First-principles data

DFT (PBE) gives PdPtGe2 (Pmn21) a calculated electronic band gap of 0.00 eV.
DFT (PBE) gives a neutral O interstitial in Mg2Cd2S3Se (Cmmm) (under -1% of biaxial strain in the (010) plane ({001} on the underlying tetragonal axes), 32-atom cell, from the pure elements) a defect formation energy of -0.80 eV.
DFT (PBEsol) predicts that the (010) surface of Nb2O5 (niobium pentoxide) (Pmmn) (film thickness 6.4 Å) has an avg. NN distance r_NN of 1.871 Å, a film thickness (nucleus to nucleus) of 4.572 Å and a minimum distance between any two atoms of 1.824 Å.
DFT (LDA) predicts that the (11-20) surface of AlB3P2As2 (R3m) (film thickness 6.8 Å) has an IP of 5.44 eV.
DFT (PBEsol) predicts that M'-YTaO4 (P2/c) has a density of 7.631 g/cm³, an avg. NN distance r_NN of 1.978 Å, a unit-cell edge length a of 5.105 Å, a cell length b of 5.421 Å, a cell parameter along the c axis of 5.287 Å and an interaxial angle β in the conventional cell of 96.74 deg. In experiments on YTaO4 (P2/c), a = 5.108 Å (powder XRD, on the paper's own axes). In experiments on YTaO4 (M' monoclinic, P2/c), the density is 7.55 g/cm³ (lightly doped phosphor).
DFT (PBE) gives rock-salt indium nitride (remark: doubtful: it includes the strain energy of another functional's geometry) a formation energy of 0.31 eV per atom. In the lab, InN (P63mc) shows a formation enthalpy of -4.8 kcal/mol (298 K).
DFT (r2SCAN) predicts that BiPO4 (bismuth phosphate) (Cmcm) has a formation energy of -2.14 eV per atom. When BiPO4 (monoclinic, P21/c) is measured, the formation enthalpy is -1173 kJ/mol.
DFT (PBE) predicts that LiAlW2O8 (P2) has a unit-cell edge length a of 4.588 Å, a cell length b of 5.655 Å and a cell parameter along the c axis of 4.899 Å.
r²SCAN+D3(BJ) predicts that MgH4ZnO4 (P2/m) has a calculated E_g^dir of 3.826 eV.
DFT (PBEsol) gives Va_Ge (q = 0) (site 2 of 2) in GeSi2N4 (Pm) (28-atom supercell) an average outward relaxation of the first-neighbor shell around the defect of -0.010 Å and a greatest distance moved by any host atom of 0.226 Å.
DFT (PBEsol) predicts that the (110) surface of B2 LuAu (film thickness 7.4 Å) has a γ_surf of 1.21 J m-2.
HSE06@PBE gives GaTaO4 (gallium tantalate) (Pmc21) a calculated electronic band gap of 4.73 eV. As measured, GaTaO4 (P2/c) has a band gap of 4.61 eV (powder, diffuse reflectance).
MACE-MPA-0 (machine-learned potential) predicts that Va_O (q = 0) (site 4 of 6) in MgSnO2 (Pm) (pure-element reservoirs, 24-atom supercell) (remark: doubtful: it includes the strain energy of another functional's geometry) has a defect formation energy of 4.18 eV.
DFT (PBEsol) gives I_Te in trigonal tellurium (P3121) (site fraction 1/27) (remark: doubtful: the k-mesh, or the interpolation on it, may be too coarse) a unit-cell edge length a of 4.440 Å, a cell parameter along the c axis of 5.801 Å, a ⟨d⟩ from the doped site to its 2 NNs of 3.157 Å and a change in average atomic volume of 0.688 %.
DFT (LDA) gives the (010) surface of InAl3AsBi3 (Cm) (film thickness 4.4 Å) a calculated electronic band gap of 1.31 eV.
r²SCAN+D3(BJ) gives the (11-20) surface of NaCuCl2 (P3m1) (film thickness 4.1 Å) an electron affinity of 1.97 eV.
DFT (PBE) predicts that Li_i (q = 0) in GeSi11 (C2) (36-atom supercell) has a greatest distance moved by any host atom of 0.088 Å.
PET-MAD-S 1.6+D3(BJ) (machine-learned potential) gives W2S3Se (Pm) a mean atomic volume of 18.6 Å3/atom.
PBE+U predicts that NaLiCr2F8 (Immm) has a hole conductivity effective mass (directional harmonic mean) of 4.787 m_0 and a largest local magnetic moment (spin contribution) of 2.949 Bohr magnetons.
DFT (PBEsol) gives the (010) surface of SrCaH4 (Pmc21) (20.8 Å film) an IP of 3.87 eV.
DFT (PBEsol) gives a neutral Li vacancy in NaLiTa2O6 (R3) (40-atom cell) an average outward relaxation of the first-neighbor shell around the defect of 0.113 Å and a greatest distance moved by any host atom of 0.146 Å.
vdW-DF-cx predicts that PdAu2Cu5 (P4/mmm) has a near-Fermi-level density of states (DOS, window half-width ≈ 0.4 eV) of 0.267 states/eV per atom.
DFT (r2SCAN) predicts that Ge2C3Si3 (P3m1) has a near-Fermi-level density of states (DOS, window half-width ≈ 0.4 eV) of 0.130 states/eV per atom.
r²SCAN+rVV10 gives an atomically thin sheet of GeBiSbTe4 (R3m) (2-layer) (remark: doubtful) an electron affinity of 4.26 eV.